- Mn6AgZnCN (space group P4mm), 1/1 superlattice: PBE total magnetic moment per atom 1.08 Bohr magnetons per atom
- La2SbF2Cl (space group P4mm): PBE lattice parameter a 4.365 angstrom, lattice parameter c 7.121 angstrom, volumetric mass density 5.789 g cm⁻³, mean nearest-neighbour (NN) spacing 2.754 angstrom, avg. distance from Cl to its 9 NNs 3.143 angstrom
- MoTe2, sheet: vdW-DF-cx theoretical smallest direct gap 1.123 eV
- AlFeCo2 (space group P4/mmm): LDA density of electronic states g(E) within roughly 0.4 eV on either side of the Fermi level 0.649 states/eV per atom, spin polarisation of the electronic states near the Fermi level -15.62 %, maximum spin magnetic moment on a single atom 2.583 Bohr magnetons [measured: CoFe0.5Al0.5 (Pm-3m): ordered moment = 2.68 μB (film, 10 nm, for Fe, 300 K, XMCD sum rules)]